Calculations on the lanthanum scandium titanium oxide La₂ScTiO₆ in P4/mmm with RPBE (remark: doubtful) yield a N(E) within ~0.2 eV of EF of 0.391 states/eV per atom, a near-EF spin polarization of 41.74 % and a largest local magnetic moment (spin contribution) of 0.330 μB.
With AM05, we obtain for Ga₃PAs₂ in P3m1 a V/N of 22.2 Å3/atom.
With LDA, we obtain for ordered Ga₀.₅Al₀.₅Bi in P3m1 a lowest zone-centre optic mode frequency (negative when imaginary) of 27.63 cm⁻¹.
With SCAN, we obtain for In₃AlNSb₃ in Pmm2 (-1% (001) biaxial strain) a N(E) within ~0.2 eV of EF of 0.206 states/eV per atom.
Calculations on the lutetium nickel iron oxide LuNiFeO₄ in R3m with PET-OMat-S (machine-learned potential) (remark: without LO-TO splitting) yield a highest Γ-point phonon frequency of 645 cm⁻¹.
Calculations on ordered Ta₀.₅Nb₀.₅N in Imm2 with PET-MAD-S 1.6 (machine-learned potential) (remark: without LO-TO splitting) yield a highest Γ-point phonon frequency of 624 cm⁻¹.
With LDA, we obtain for intermetallic EuAg₃ in Fm-3m a mean Fermi speed of 3.100 10⁵ m/s and a largest local magnetic moment (spin contribution) of 6.639 μB.
With PBE, we obtain for CuPt-ordered In₀.₅Ga₀.₅P in R3m a lowest zone-centre optic mode frequency (negative when imaginary) of 64.09 cm⁻¹.
Calculations on Si₂CO₆ in C2 (+2.4% [010] uniaxial strain) with PBE+D3 yield an electron effective mass of 0.55 mₑ.
With PBEsol, we obtain for Sr₃Ru₂O₅Br₂ in I4/mmm a N(E) within ~0.4 eV of EF of 0.623 states/eV per atom.
Calculations on copper in Fm-3m with ADP (force field) yield a V/N of 11.8 Å3/atom. In experiments on it, the volume is 11.81 Å³/atom (diffraction).
Calculations on the vanadium tin selenide VSnSe₄ in P2/m with PBE+D3(BJ) yield a density of 6.000 g/cc, an avg. NN distance rNN of 2.539 angstrom, a unit-cell edge length a of 5.684 angstrom, a b-axis lattice constant of 3.559 angstrom, a unit cell dimension c of 6.646 angstrom and a conventional unit-cell parameter β of 91.74 °.
With r²SCAN, we obtain for the cobalt palladium silicide Co₂Pd₃Si₁₀ in I4/mmm a heat of formation of -0.28 eV/atom.
Calculations on the potassium barium iron oxide KBa₂Fe₃O₆ in Fmmm with PBE+U yield a V/N of 16.6 Å3/atom.
Calculations on Ga₃As₂Sb in Cm with PBE0@PBE yield a theoretical direct gap Eg,dir of 1.432 eV.
With PBE, we obtain for the gallium lutetium oxide Ga₃LuO₆ in Cm (remark: doubtful) a hole effective mass (harmonic mean over directions) of 1.505 mₑ.
Calculations on ordered In₀.₅Ga₁.₅O₃ in R3 (-1.5% [0001] uniaxial strain) with GLLB-SC yield a theoretical E_gap of 4.28 eV. When In0.5Ga1.5O3 (alloy) is measured, the band gap is 4.55 eV (film).
Calculations on the zirconium titanium vanadium carbide ZrTi₂VC₄ in Pmmm (-3.6% (001) biaxial strain) with PBEsol yield a theoretical E_gap of 0.00 eV.
With PBEsol, we obtain for rock-salt germanium(II) sulfide a polycrystalline longitudinal sound velocity of 5.630 km/s, a vt (polycrystal) of 3.439 km/s and a Debye temperature from elastic constants of 424.1 K.
With PW91, we obtain for the potassium copper selenide K₅CuSe₃ in P-62m an electron effective mass of 0.26 mₑ.
With SevenNet-0 (machine-learned potential), we obtain for intermetallic Ni₃Au₂Ag₃Sn₄ in P2/m a bulk elastic modulus of 81 GPa.
With PBE, we obtain for intermetallic Ti₆GaPb in P-6m2 (uniaxial ε_[11-20] = +3%, ε⊥ = 0) an avg. NN distance rNN of 2.892 angstrom, a shortest Pb–X distance (X in the first shell) of 2.936 angstrom and a distance from Pb to its farthest first-shell neighbor of 3.016 angstrom.
With PBEsol, we obtain for TiLi3 in Pm-3m a theoretical E_gap of 0.00 eV.
Calculations on the indium gallium arsenide In₅GaAs₆ in P31m with r²SCAN yield a V/N of 27.4 Å3/atom.
Calculations on Pt₂Pd₄GeSi₂ in Amm2 (+1.6% [001] uniaxial strain) with PBE yield a distance from Pt to its farthest first-shell neighbor of 3.187 angstrom and a ⟨ε⊥⟩ of -0.594 %.
With PBE, we obtain for the barium lead zirconium oxide BaPbZr₂O₆ in Pmm2 (-1.5% (010) biaxial strain) a strain energy Es of 6.001 meV atom⁻¹ and a mean in-plane stress σ∥ (positive = tensile) of -4.313 GPa.
Calculations on spinel Sn3N4 in Fd-3m with SCAN yield a theoretical direct gap Eg,dir of 0.841 eV. In the lab, it shows a band gap of 1.6 eV (γ, spinel, direct, approximate).
With PBE, we obtain for the cadmium manganese titanium oxide CdMnTi₂O₆ in R3 (remark: doubtful) a hole effective mass (harmonic mean over directions) of 4.436 mₑ.
Calculations on InGaO3 in R3c (+3% biaxial strain in the (0001) plane) with GLLB-SC yield a theoretical E_gap of 3.18 eV. In the lab, unstrained InGaO3 (β-Ga2O3 type, C2/m) shows a band gap of 3.3 eV (approximate).
With PET-OMat-S (machine-learned potential), we obtain for the copper cadmium tin oxide Cu₂CdSnO₄ in P-3m1 a V/N of 15.1 Å3/atom.
Calculations on Pb₃C₂Ge in Imm2 with optB88-vdW yield a theoretical E_gap of 0.00 eV.
Calculations on YHfFe4 in F-43m (no spin) with LDA yield a N(E) within ~0.2 eV of EF of 1.767 states/eV per atom.